Calculated properties

compound; space group; case; method; computed band gap [eV]; measured
Mo2Cr3Fe; R-3m; +1.5% strain applied along the [11-20] axis; DFT (PBEsol); 0.0; -
Lu2AsBi; R-3m; -1.2% biaxial strain in the (0001) plane; HISS; 0.0; -
cinnabar (HgS); -; shear strain of +2.25% between the [0001] and [1-100] directions; rVV10; 1.1; unstrained HgS (P3221): band gap = 2.0 eV
ScAlN2; Pmmn; +3% [100] uniaxial strain, lateral dimensions fixed; DD-RSH-CAM; 2.4; -
GaAl2As3; Imm2; 4 GPa; DFT (PBEsol); 1.3; -
Rb2SeBr6; Fm-3m; on the lattice of Rb2SeCl6; r2SCAN+D3(BJ); 1.8; -
Zn4GaAl; Pmmm; -; DFT (PBEsol); 0.0; -
HfPdNi2Ge2; P4mm; -; hybrid DFT (HSE06); 0.0; -
Ag3In2GaTe6; C2; -; DFT (r2SCAN); 0.2; -
Ti2MoGeSi5; C2; -; optB88-vdW; 0.0; -
VSeBr; P2_1/m; 2 GPa; DFT-LDA; 0.0; -
Au3TaS3Te; R3m; -; DFT (PBEsol); 0.6; -